K2Br3 (R-3c); CHGNet 0.3.0 (machine-learned potential); volume 36.6 Å³/atom
GeC5Si2 (Cm), -1% [100] uniaxial strain; DFT (PBE); volume 9.6 Å³/atom
ordered InSe0.5S0.5 (P-6m2); DFT-LDA; volume 26.4 Å³/atom
GeSi4C4Sn (Imm2), -1% equibiaxial strain in (001); DFT-LDA; volume 12.5 Å³/atom
Bi2Mg2Ca (P-3m1), -0.5% [1-100] uniaxial strain; DFT (PBEsol); volume 29.4 Å³/atom; vs lab value: unstrained Bi2Mg2Ca (P-3m1): volume = 29.57 Å³/atom (173 K, diffraction)
Al2NiNb (I-4m2), +1.5% equibiaxial strain in (001); DFT (PBE); volume 15.0 Å³/atom
AlIn2AsSb2 (Imm2), +1.2% equibiaxial strain in (100); PET-OMAD-S+D3(BJ) (machine-learned potential); volume 29.7 Å³/atom
RuMoSiGe (Pmm2); PET-OMat-S (machine-learned potential); volume 14.1 Å³/atom
Cu2AgNi (R3m), -2% [0001] uniaxial strain; EAM (force field); volume 13.3 Å³/atom
Hg2La (P6/mmm); DFT (PBEsol); volume 25.3 Å³/atom; vs lab value: volume = 25.83 Å³/atom (diffraction)
Cd2Ge2N3Br3 (R3); r2SCAN meta-GGA; volume 18.3 Å³/atom
Zn3CdS2Te2 (Cmm2); PET-MAD-S 1.6 (machine-learned potential); volume 25.3 Å³/atom